Crystal & Space group & Method & Bulk modulus B$_{0}$ [GPa] & experiment \\
\hline
sodium hydroxide (NaOH) & No. 33 & GGA-PBE & 20 & - \\
dysprosium oxytelluride (Dy$_{2}$O$_{2}$Te) & No. 139 & r2SCAN+rVV10 & 92 & - \\
SrMo$_{2}$O$_{7}$ & No. 5 & r²SCAN & 26 & - \\
Tb$_{2}$Mg & No. 139 & GGA-PBE & 40 & - \\
Ni$_{6}$Mn$_{3}$Se$_{4}$S$_{4}$ & No. 160 & GGA-PBE & 86 & - \\
W2FeB2 & P4/mbm & r²SCAN & 318 & - \\
TlZnVO$_{4}$ & No. 9 & r²SCAN & 38 & - \\
HfNi3 & R-3m & r²SCAN & 201 & - \\
rhombohedral ZnIn2S4 & R3m & r2SCAN+rVV10 & 52 & - \\
ZrIr2 & Fd-3m & r²SCAN & 266 & - \\
YNi$_{2}$B$_{2}$ & No. 15 & GGA-PBE & 163 & - \\
γ-GeSi$_{2}$N$_{4}$ & - & GGA-PBE & 262 & - \\
Ag₃AuTe₂ & No. 7 & r2SCAN+rVV10 & 29 & Ag3AuTe2 (cubic petzite, I4132): bulk modulus 52 GPa (powder, high-pressure XRD) \\
LiCu$_{2}$Sn & No. 59 & r²SCAN & 82 & - \\
Eu$_{2}$HgO$_{4}$ & No. 12 & r²SCAN & 46 & - \\
PrOs$_{4}$Si$_{2}$ & No. 65 & GGA-PBE & 212 & - \\